Within HSE06@PBE, hexagonal ZnHgS2 [P63mc] (+2.4% strain applied along the [11-20] axis) is found to have a calculated bandgap of 1.3 eV.
Within PBEsol, orthorhombic Cd2BaS3 [Cmmm] (under 1 GPa pressure) is found to have a calculated bandgap of 0.0 eV.
Within r2SCAN, orthorhombic AgYLiP2 [Pmmm] (+1% strain applied along the [010] axis) is found to have a calculated bandgap of 0.0 eV.
Within GW (G0W0@PBEsol), trigonal PbSi3C4 [P3m1] (uniaxial ε_[11-20] = +1.5%, ε_⊥ = 0) is found to have a calculated bandgap of 0.9 eV.
monoclinic TiZr3O6Se2 [Pm] (under 12 GPa pressure) was studied in GW (G0W0@PBE), where its calculated bandgap equals 2.4 eV.
trigonal K2Ge2CS [P3m1] (in the unit cell of K2Sn2CS) was studied in r2SCAN, where its calculated bandgap equals 0.0 eV.
Within r2SCAN, monoclinic ReWS4 [Cm] ((100) in-plane biaxial strain of +3%) is found to have a calculated bandgap of 0.0 eV.
Within r2SCAN, ScN [P-6m2] is found to have a calculated bandgap of 0.2 eV. When ScN (Fm-3m) is measured, the band gap is 0.9 eV.
Within HSE06@PBE, hexagonal MoSSe [P-6m2] is found to have a calculated bandgap of 1.2 eV. In experiments on MoSSe (P3m1), the optical gap is 1.68 eV (film, 1 layer, photoluminescence).
Within HSE06@PBE, monoclinic Al3Ga5N8 [Cm] ((001) in-plane biaxial strain of +2.4%) is found to have a calculated bandgap of 3.4 eV.
monoclinic AlGa2BAs4 [Pm] was studied in LDA, where its calculated bandgap equals 0.2 eV.
Within HSEsol, tetragonal LiKTe [P4/nmm] is found to have a calculated bandgap of 3.3 eV.
Within HSE06@PBE, monoclinic AlGaIn4N6 [Cm] (+2% strain applied along the [001] axis) is found to have a calculated bandgap of 1.3 eV.
Within LDA, trigonal Al2Mo3TiC2 [P3m1] (-1% strain applied along the [0001] axis) is found to have a calculated bandgap of 0.0 eV.
tetragonal NbTaK2O6 [P4/mmm] (+1.2% strain applied along the [001] axis) was studied in HSE06, where its calculated bandgap equals 2.8 eV. Experiment gives unstrained KTa0.5Nb0.5O3 (alloy) a band gap of 3.6 eV.
orthorhombic Al8CuNiIr2 [C222] was studied in r2SCAN, where its calculated bandgap equals 0.0 eV.
Within r2SCAN, monoclinic Sn2Ag3In2 [C2/m] is found to have a calculated bandgap of 0.0 eV.
Sb2S3 [C2/m] was studied in r2SCAN+D3(BJ), where its calculated bandgap equals 1.4 eV. Experiment gives Sb2S3 (stibnite, Pnma) a band gap of 1.72 eV.
A 2D form of indium(I) bromide (InBr) was studied in HSE06@PBE, where its calculated bandgap equals 3.1 eV.
monoclinic MnAsTe3 [C2/m] was studied in vdW-DF-C09, where its calculated bandgap equals 0.0 eV.
Within PBEsol, monoclinic VLi7As4 [C2/c] ([100]–[010] shear strain: +2.4%) is found to have a calculated bandgap of 0.9 eV.
K4OI2 [I4/mmm] (+2% biaxial strain in the (100) plane) was studied in HSE06@PBE, where its calculated bandgap equals 2.6 eV.
cubic SiGe7 [P-43m] was studied in LDA, where its calculated bandgap equals 0.0 eV.
Within PBE, η2-AlCu [C2/m] (+2.4% uniaxial strain along [001]) is found to have a calculated bandgap of 0.0 eV. As measured, unstrained AlCu (C2/m) has a band gap of 0 eV (metallic, no gap).